DFT results

compound & symmetry & case & method & remark & result & experiment \\
\hline
3R graphite (C) & - & +1.5% biaxial strain parallel to (0001) & r²SCAN+rVV10 & without LO-TO splitting & ω$_{max}$(Γ) 1503 1/cm & unstrained C (diamond, Fd-3m): highest zone-centre phonon 1332 cm⁻¹ (single crystal, T2g, Raman) \\
altaite (PbTe) & - & - & GGA-PBE & without LO-TO splitting & ω$_{max}$(Γ) 27 1/cm & highest zone-centre phonon 31.69 cm⁻¹ (300 K, zone-centre TO phonon) \\
rhombohedral InSbSe$_{3}$ & R3m & at p = 4 GPa & r²SCAN & - & average DOS within approximately ±0.2 eV of the Fermi level 0.355 states/eV per atom & - \\
In2PAs & P-4m2 & +1% biaxial strain in the (110) plane & PET-OMAD-S (machine-learned potential) & - & softest optical mode frequency at q = 0 (negative if unstable) 58.30 1/cm & - \\
Pb2AuTaO6 & Fm-3m & - & GGA-PBE & - & average DOS within approximately ±0.2 eV of the Fermi level 0.268 states/eV per atom & - \\
rhombohedral CaTiO$_{3}$ & R3m & - & GGA-PBE & - & softest optical mode frequency at q = 0 (negative if unstable) 52.73 1/cm & - \\
alpha-SeBr & - & at p = 2 GPa & rev-vdW-DF2 & - & largest Br–ligand distance in the first coordination shell 2.526 angstrom; relative volume change -10.68 % & - \\
GeBiSbTe4 & - & two-dimensional structure, uniaxial strain εxx = +1.5%, x ∥ shortest lattice vector & HSE06@PBE & doubtful & E$_{vac}$ − E$_{CBM}$ 4.05 eV & - \\
tetragonal ordered Na$_{2}$S$_{0.5}$Se$_{0.5}$ & P4/mmm & -2% biaxial strain parallel to (001) & GGA-PBEsol & - & electron effective mass m* 0.25 mₑ & - \\
rhombohedral ordered Ge$_{0.6}$Si$_{0.4}$ & R$\bar{3}$m & -1.2% biaxial strain parallel to (0001) & GGA-PBEsol & - & a-axis lattice constant 3.890 angstrom; unit cell dimension c 48.44 angstrom; volumetric mass density 4.302 g/cm³; avg. NN distance r$_{NN}$ 2.389 angstrom; shortest Si–neighbor distance in the first coordination shell 2.370 angstrom; largest Si–ligand distance in the first coordination shell 2.405 angstrom & - \\
orthorhombic SrInSn & Pnma & - & MACE-MPA-0 (machine-learned potential) & - & average volume per atom 31.3 Å^3/atom & - \\
monoclinic CaHfPd$_{4}$P$_{4}$ & C2/m & [010] axis strained uniaxially by -2% & GGA-PBE & doubtful: the cell's symmetry or starting geometry may have kept it from a lower structure & mean lateral strain ε$_{lat}$ -0.729 % & - \\
hexagonal BN & P$\bar{6}$m2 & [11$\bar{2}$0] axis strained uniaxially by -3% & LDA & without LO-TO splitting & ω$_{max}$(Γ) 1477 1/cm & unstrained BN (hexagonal, AA' stacking, P63/mmc): highest zone-centre phonon 1366 cm⁻¹ (Raman spectroscopy) \\
trigonal HfMoCN & P3m1 & - & r²SCAN & - & average DOS within approximately ±0.2 eV of the Fermi level 0.362 states/eV per atom; mean Fermi velocity ⟨v$_{F}$⟩ 3.556 10⁵ m/s & - \\
cubic HfO2 & Fm-3m & - & LDA (VWN) & - & electron effective mass m* 0.79 mₑ & - \\
orthorhombic ZrMo$_{3}$S$_{8}$ & Pmm2 & - & GFN1-xTB (tight binding) & doubtful: it relaxed to a cell whose proportions differ from the given one's by over 8%; without LO-TO splitting & ω$_{max}$(Γ) 384 1/cm & - \\
La2CrO4 & I4/mmm & - & LDA & doubtful: it includes the strain energy of another functional's geometry & formation enthalpy -3.16 eV/atom & - \\
Co2Pt2PdNi & C2/m & +1% biaxial strain in the (001) plane & LDA & - & average DOS within approximately ±0.2 eV of the Fermi level 1.145 states/eV per atom; electron spin polarization in an energy window around E$_{F}$ -60.02 %; largest on-site spin moment 1.979 μ_B & - \\
SnSiO4 & Cmmm & - & GGA-PBEsol & - & static k value 12.9 & - \\
trigonal Si$_{3}$Ge$_{2}$Sn & P3m1 & [0001] axis strained uniaxially by -1% & GGA-PBE & - & mean lateral strain ε$_{lat}$ 0.189 % & - \\
HfZrSn2Se8 & - & sheet & MACE-MPA-0 (machine-learned potential) & without LO-TO splitting & ω$_{max}$(Γ) 203 1/cm & - \\
MgVPCl & P4/mmm & - & PET-OMat-S (machine-learned potential) & - & average volume per atom 17.8 Å^3/atom & - \\
tetragonal SrTiO$_{3}$ & P4/mbm & +1.6% biaxial strain parallel to (110) & rigid-ion Morse (force field) & - & average volume per atom 12.3 Å^3/atom & unstrained SrTiO3 (Pm-3m): volume 11.85 Å³/atom (diffraction) \\
trigonal CuGaSe$_{2}$ & P3m1 & - & GGA-PBEsol & - & average volume per atom 21.7 Å^3/atom & CuGaSe2 (I-42d): volume 21.76 Å³/atom (293 K, diffraction) \\